Computed values

Compound; Symmetry; System; Theory; Computed E_g [eV]; experimental value
CdZnS2; P-4m2; -; PBE0; 3.08; -
zinc-blende aluminum phosphide; -; at a pressure of 1.5 GPa; PBE0; 2.97; AlP (F-43m) at ambient pressure: band gap 2.45 eV (300 K, indirect absorption edge)
B2GaN2P; P3m1; -; r²SCAN0; 2.45; -
Al4AsP3; P-43m; -; GW (G0W0 from PBE); 1.92; -
gallium phosphide; -; -; PW91; 1.63; band gap 2.26 eV (cubic, 300 K)
Ti2CS; P63/mmc; -2% biaxial strain in the (0001) plane; r2SCAN; 0.00; unstrained Ti2CS (MAX phase, P63/mmc): band gap 0 eV (a metal, no gap)
MgSnN2; R-3m; on the lattice of MgGeN2; rev-vdW-DF2; 3.41; unstrained MgSnN2 (alloy, Fm-3m): band gap 2.3 eV
CaZn2As2; P-3m1; -; HSE06@PBE; 1.22; -
HfVCSi; P4/mmm; -; r2SCAN; 0.00; -
vacancy-ordered double perovskite cesium hexabromoplatinate; -; -; SCAN; 1.66; optical gap 1.88 eV (powder)
MgO; Fm-3m; +3.38% shear strain between [001] and [110]; GW (G0W0 from PBE); 7.01; unstrained MgO (Fm-3m): band gap 7.8 eV
rock-salt magnesium sulfide; Fm-3m; +3% [001] uniaxial strain, lateral dimensions fixed; PBEsol; 2.55; -
EuGe2-type barium disilicide; -; -; PBEsol; 0.00; "BaSi2 (orthorhombic, BaSi2 type, Pnma): band gap 1.3 eV (300 K, indirect; one of two listed values)"
MgO2Zn; P3m1; biaxially strained by +1% in the (0001) plane; HSE06@PBE; 3.58; MgO2Zn (alloy, P63mc): band gap 4.5 eV (film)
magnesium germanium nitride; R3m; biaxially strained by -1.2% in the (0001) plane; r2SCAN; 0.69; MgGeN2 (Pna21): band gap 4.28 eV (film, optical transmittance)
cubic perovskite cesium calcium bromide; -; -; PBE0@PBE; 6.35; -
YNiSb; F-43m; at 4.5 GPa; TASK; 0.54; -
half-Heusler GePdTi; -; at a pressure of 5 GPa; HSE03; 0.89; -
bcc indium; -; -; rSCAN; 0.00; In (I4/mmm): band gap 0 eV (a metal, no gap)
antifluorite K2Se; Fm-3m; -; GW (G0W0 from PBE); 3.81; -
hexagonal diamond Si; P63/mmc; -; HSE06; 0.98; optical gap 1.2 eV (4H, single crystal)
wurtzite cadmium sulfide; -; -; HSE06; 2.27; band gap 2.41 eV
ScGaN2; P-4m2; on the lattice of ScAlN2; WC; 2.01; -
CaSeO4; I41/a; on the lattice of CaMoO4; HSE06@PBE; 5.38; -